When FeTi2 (I4/mcm) (on the lattice of Zr2Fe) is calculated with LDA, the density of states within about 0.2 eV of the Fermi level is 1.421 states/eV per atom.

We ran PBE on InAuPdAg (P3m1) and found that its density of states within about 0.2 eV of the Fermi level is 0.312 states/eV per atom and its mean Fermi velocity is 8.418 10⁵ m/s.

When InCuAg2 (I-4m2) is calculated with PBEsol, the density of states within about 0.2 eV of the Fermi level is 0.290 states/eV per atom, the shear modulus (Hill average) is 25.15 GPa, the Young's modulus (Hill average) is 70.22 GPa, the elastic constant C11 is 124.3 GPa, the elastic constant C12 is 104.4 GPa and the elastic constant C13 is 107.5 GPa.

When antifluorite Mg2Sn (Fm-3m) is calculated with optB88-vdW (remark: doubtful), the density of states within about 0.2 eV of the Fermi level is 0.073 states/eV per atom.

When CaPb3 (Pm-3m) is calculated with r2SCAN+D3(BJ) (remark: doubtful), the density of states within about 0.2 eV of the Fermi level is 0.342 states/eV per atom and the mean Fermi velocity is 5.692 10⁵ m/s.

We ran r2SCAN on NaCl-type yttrium monosulfide (-0.8% biaxial strain in the (001) plane) and found that its density of states within about 0.2 eV of the Fermi level is 0.430 states/eV per atom, its mean Fermi velocity is 9.121 10⁵ m/s, its Drude plasma energy (mean over directions) is 6.967 eV, its Drude plasma energy (in the basal plane) is 7.000 eV, its Drude plasma energy (along c) is 6.902 eV and its resistivity times mean free path, ρλ (mean over directions) is 9.947 10⁻¹⁶ Ω m².

We ran PBEsol on AlAgTi2 (I4/mmm) (on the lattice of Ti2CuAl) and found that its density of states within about 0.2 eV of the Fermi level is 1.135 states/eV per atom, its mean Fermi velocity is 3.290 10⁵ m/s, its largest spin moment on one atom is 0.000 μB, its Drude plasma energy (mean over directions) is 5.056 eV, its Drude plasma energy (in the basal plane) is 5.406 eV and its Drude plasma energy (along c) is 4.272 eV.

We ran WC on Nb3Ag (Cmmm) and found that its density of states within about 0.2 eV of the Fermi level is 0.737 states/eV per atom and its mean Fermi velocity is 4.456 10⁵ m/s.

When Mo2CAl (P-6m2) is calculated with PBEsol, the density of states within about 0.2 eV of the Fermi level is 0.579 states/eV per atom, the mean Fermi velocity is 3.606 10⁵ m/s, the shear modulus (Hill average) is 128.8 GPa, the Young's modulus (Hill average) is 324.5 GPa, the elastic constant C11 is 371.5 GPa and the elastic constant C12 is 186.5 GPa.

We ran rSCAN on LaZn (Pm-3m) and found that its density of states within about 0.2 eV of the Fermi level is 0.922 states/eV per atom and its mean Fermi velocity is 4.494 10⁵ m/s.

We ran rev-vdW-DF2 on LuPd3 (Pm-3m) and found that its density of states within about 0.2 eV of the Fermi level is 0.620 states/eV per atom, its mean Fermi velocity is 3.988 10⁵ m/s, its shear modulus (Hill average) is 66.21 GPa, its Young's modulus (Hill average) is 173.4 GPa, its elastic constant C11 is 212.8 GPa and its elastic constant C12 is 121.3 GPa.

Measurements on TaC (Fm-3m) find a plasma energy of 7.9 eV (fit to optical phase data). We ran r2SCAN on rock-salt TaC (Fm-3m) and found that its density of states within about 0.2 eV of the Fermi level is 0.302 states/eV per atom, its mean Fermi velocity is 10.01 10⁵ m/s, its Drude plasma energy (mean over directions) is 8.434 eV and its resistivity times mean free path, ρλ (mean over directions) is 7.007 10⁻¹⁶ Ω m².

When L12 Cu3Pd is calculated with PBE, the density of states within about 0.2 eV of the Fermi level is 0.374 states/eV per atom.

We ran AM05 on hexagonal close-packed magnesium and found that its density of states within about 0.2 eV of the Fermi level is 0.411 states/eV per atom and its mean Fermi velocity is 9.813 10⁵ m/s.

We ran r2SCAN on WZrN (P4/nmm) and found that its density of states within about 0.2 eV of the Fermi level is 0.889 states/eV per atom.

When Ag (silver) is calculated with r2SCAN (remark: doubtful), the density of states within about 0.2 eV of the Fermi level is 0.258 states/eV per atom.

When TaTi2ZrN4 (P4mm) is calculated with PBE, the density of states within about 0.2 eV of the Fermi level is 0.416 states/eV per atom.

When NiAs-type CuSn (P6_3/mmc) (-2.4% biaxial strain in the (0001) plane) is calculated with PBE+D3(BJ)+SOC, the density of states within about 0.2 eV of the Fermi level is 0.315 states/eV per atom, the mean Fermi velocity is 10.96 10⁵ m/s, the energy relative to the unstrained cell is 12.74 meV/atom and the mean in-plane stress, positive in tension is -4.468 GPa.

When MoWC (Pmn21) is calculated with LDA (VWN), the density of states within about 0.2 eV of the Fermi level is 0.532 states/eV per atom.

When AgPt (P-3m1) is calculated with rSCAN (remark: doubtful), the density of states within about 0.2 eV of the Fermi level is 0.561 states/eV per atom and the mean Fermi velocity is 6.418 10⁵ m/s.

We ran WC on purple plague (AuAl2) (+0.8% biaxial strain in the (110) plane) and found that its density of states within about 0.2 eV of the Fermi level is 0.306 states/eV per atom and its mean Fermi velocity is 10.77 10⁵ m/s.

When β1-AlCu3 (+0.8% biaxial strain in the (001) plane) is calculated with AM05, the density of states within about 0.2 eV of the Fermi level is 0.264 states/eV per atom, the mean Fermi velocity is 11.87 10⁵ m/s, the energy relative to the unstrained cell is 0.295 meV/atom and the mean in-plane stress, positive in tension is 0.406 GPa.

When MoNbTaC2 (R3m) is calculated with LDA, the density of states within about 0.2 eV of the Fermi level is 0.503 states/eV per atom.

We ran PBEsol on D022 titanium trialuminide (-0.8% uniaxial strain along [001]) and found that its density of states within about 0.2 eV of the Fermi level is 0.442 states/eV per atom, its mean Fermi velocity is 4.534 10⁵ m/s, its Drude plasma energy (mean over directions) is 4.238 eV, its Drude plasma energy (in the basal plane) is 4.359 eV, its Drude plasma energy (along c) is 3.984 eV and its resistivity times mean free path, ρλ (mean over directions) is 14.23 10⁻¹⁶ Ω m².